Computed values

TM gives Tl2SnF2Cl4 (C2/m) (-2% biaxial strain in the (001) plane) a calculated E_gap of 2.91 eV.
DFT-PBEsol predicts that Hf2TiSiO8 (Cmm2) (-1% biaxial strain in the (001) plane) has a d_max from O to its first coordination shell of 2.071 Å and a lattice strain perpendicular to the (001) planes of 0.619 %.
DFT-PBEsol predicts that the Mg-Sc-Ti-Co compound MgScTi4Co6 (I4/mmm) (at 10 GPa) has a relative volume variation of -5.816 %.
DFT-PBEsol predicts that barium strontium lutetium oxide (BaSr2Lu2O6) (I4/mmm) has an average electron effective mass of 1.13 m₀.
DFT-PBEsol gives europium cobalt phosphide (EuCo4P3) (P4/mmm) (on the lattice of EuCu4P3) a mean nearest-neighbour distance of 2.365 Å and an average Co-site bond length (9 nearest neighbors) of 2.541 Å.
DFT-HSE06 predicts that lanthanum aluminum fluoride (LaAlF6) (Fm-3m) (-2% uniaxial strain along [110]) (remark: doubtful) has a hole effective mass (harmonic mean over directions) of 5.833 m₀.
DFT-r2SCAN gives the U-Al compound UAl2 (Fd-3m) a net magnetization of 0.99 Bohr magnetons per atom.
SCAN gives L12 Pt3Ag (Pm-3m) (+2.25% uniaxial strain along [111]) a mean density of states in a window of roughly ±0.2 eV centred on EF of 0.867 states/eV per atom and an average Fermi velocity of 4.106 10⁵ m/s.
WC gives the Li-Lu-Ni-Sn compound LiLuNiSn (F-43m) a calculated E_gap of 0.42 eV.
When unstrained LaNi2AsN (Cmcm) is measured, the band gap is 0 eV (metallic, no gap). DFT-PBEsol gives LaNi2AsN (Cmcm) (+4.5% shear strain between [001] and [010]) a calculated E_gap of 0.00 eV.
MACE-MPA-0 (machine-learned potential) predicts that the Ta-Os compound Ta3Os (Pm-3n) (-0.75% uniaxial strain along [110]) has a strain energy Es of 0.634 meV atom⁻¹ and a longitudinal stress in uniaxial tension (+) or compression (−) of -1.604 GPa.
DFT-PBEsol gives HgIn2PbI3Cl (P1) (P1 order with 40% unlike pairs) a volume of 34.3 Å3/atom.